DFT results

Cd5SSeTe3 (space group R3m, no. 160) was studied in r²SCAN, where its volume equals 31.9 Å3/atom.
Within r²SCAN, Ti2CuAl3 (space group Pm) is found to have an average distance from the Ti site to its 12 nearest neighbors of 2.845 Å.
Within GGA-PBEsol, BaCdCu2O4 (space group Cmmm, no. 65) is found to have a N(E) within ~0.4 eV of E_F of 0.342 states/eV per atom, a Hill shear modulus of 31.73 GPa, an E_VRH of 83.65 GPa, a max. Γ phonon freq. (computed cell) of 556.4 cm^-1, an isotropic Poisson ratio (VRH) of 0.318 and a v_L (polycrystal) of 4.509 km/s.
Within HSE, InN (space group P-6m2, no. 187) is found to have a volume of 12.9 Å3/atom. Measurements on InN (P63mc) find a volume of 15.39 Å³/atom (diffraction).
ordered AgCl0.75Br0.25 (space group Pm-3m, no. 221) was studied in r²SCAN, where its volume equals 22.1 Å3/atom.
Within optPBE-vdW, P2Te5 (space group Fdd2, no. 43) (remark: doubtful: it relaxed to a cell whose proportions differ from the given one's by over 8%) is found to have a volume of 40.3 Å3/atom.
IrPt2Al2 (space group P-3m1, no. 164) (pressurized to 20 GPa) was studied in HSE, where its N(E) within ~0.2 eV of E_F equals 0.185 states/eV per atom.
Ti3Zn2Al (space group P4/mmm, no. 123) was studied in r²SCAN+SOC, where its volume equals 15.4 Å3/atom.